Computed values

Al8CsRh10Te2 (space group Amm2) / DFT-r2SCAN (remark: the magnetic order is undecided) / maximum atomic magnetic moment μ_max: 0.09 μB / magnetization: 0.01 T / magnitude of the spin polarization at the Fermi level: 11 % / E(lowest non-FM order) − E(FM): 1 meV per magnetic atom
TaB (space group Pnma), (110) surface / DFT-r2SCAN / electron work function: 3.9 eV [expt.: TaB (Cmcm): work function = 2.9 eV]
PtSe4 (space group P21/c) / r²SCAN+D4 / density: 7.39 g/cm3 / energy relative to competing phases: 66 meV/atom / D(EF): 0.21 per eV per atom
InLiMg6O8 (space group I4/mmm) / r²SCAN+rVV10 / compression modulus: 163 GPa
LiMg7Hg7TcSe8S8 (space group Pm) / r²SCANh / formation energy: -0.9 eV atom⁻¹
Cu3Ni2O6Ta (space group C2/m) / r²SCAN+U / shear elastic modulus: 48 GPa / Young's modulus E: 129 GPa
Pt9Rh3Y4 (space group Pm-3n) / DFT-r2SCAN / formation energy: -0.9 eV atom⁻¹
(0001) N4NaV3 surface (space group P-3m1) / DFT-r2SCAN / electron work function: 2.6 eV
Cr4ReB3 (space group I4/mcm), (102) surface / DFT-r2SCAN / electron work function: 4.5 eV
Al7Te10 (space group R32), NSP calculation / r²SCAN+rVV10 / density: 4.44 g/cm3 / cohesive energy (E_coh): 3.52 eV atom⁻¹
CsCu8 (space group P-3m1) / r²SCAN+rVV10 / formation energy: 0.1 eV atom⁻¹
Dy5Ga2Ir2Lu3 (space group F-43m) / DFT-r2SCAN / average formation energy E_f for a vacancy set: 1.92 eV
AsGe2HfTeTi (space group P4/nmm) / r²SCAN+rVV10 / density: 8.15 g/cm3 / energy relative to competing phases: 51 meV/atom / cohesive energy (E_coh): 4.92 eV atom⁻¹ / D(EF): 0.26 per eV per atom
AgAlO2 (space group Pna21) / DFT-r2SCAN / area-averaged γ of the equilibrium crystal shape (ECS): 1.25 J/m²
H2O4Sr3 (space group R-3m) / r²SCAN+rVV10 / shear elastic modulus: 29 GPa / Young's modulus E: 75 GPa
Ni8O7 (space group Fm-3m) / DFT-r2SCAN / net magnetization: 0.0 μB/atom
NaMgAl13Te20 (space group P1) / r²SCAN+rVV10 / shear elastic modulus: 16 GPa / Young's modulus E: 39 GPa
Cs2SnTe4Zr (space group Pbcm) / r²SCAN+rVV10 / formation energy: -1.0 eV atom⁻¹
BaTi6Tc4Bi2 (space group P4/mmm), (001) surface, another cut / DFT-r2SCAN / surface energy σ: 0.8 J/m²
Cl4Zr (space group P21/c) / r²SCAN+rVV10 / average volume per atom: 27 Å^3/atom [expt.: Cl4Zr (P2/c): volume = 27.82 Å³/atom (diffraction)]
LaN5NbTi3 (space group Pmmn) / DFT-r2SCAN / shear elastic modulus: 130 GPa / Young's modulus E: 329 GPa
Zr2TiGeO8 (space group I-4) / DFT-HSE06 / calculated electronic band gap: 4.9 eV
InAlAs2 (space group P-4m2), (001) surface / DFT-r2SCAN / surface energy σ: 0.8 J/m²
As3NaRu3Sr (space group P4/nmm) / r²SCAN+rVV10 / density: 6.86 g/cm3 / energy relative to competing phases: 4 meV/atom / cohesive energy (E_coh): 4.69 eV atom⁻¹ / D(EF): 0.30 per eV per atom
Ba2Cu2La2O15SrTi3 (space group Pma2) / r²SCAN+U (remark: the crystal is unstable) / decomposition energy per O2 released: 0.72 eV per molecule
(001) stannite Cu2GeHgTe4 surface / RPBE / ΔE_H (RPBE): 1.12 eV / CO adsorption energy using the revised PBE functional of Hammer, Hansen and Nørskov: -0.43 eV / RPBE adsorption energy difference ΔE_H − ΔE_CO: 1.55 eV
Sr4Mg3 (space group I4/mmm) / DFT-r2SCAN / lowest antisite pair formation energy: 0.41 eV
(10-11) Ag2Hg2SbZr15 surface (space group R-3m) / r²SCAN+rVV10 / surface energy σ: 2.0 J/m²
(114) chalcopyrite As2BeSn surface (space group I-42d) / DFT-r2SCAN (remark: may be polar) / surface energy σ: 0.9 J/m²
B9LiNa3Si3 (space group R-3m) / r²SCAN+rVV10 / average volume per atom: 13 Å^3/atom
Ag15Al16GaS24Te8 (space group P1) / r²SCANh / calculated band-gap energy (incl. SOC): 2.21 eV / density: 4.33 g/cm3
NdOsSi3 (space group I4mm) / DFT-r2SCAN / average volume per atom: 18 Å^3/atom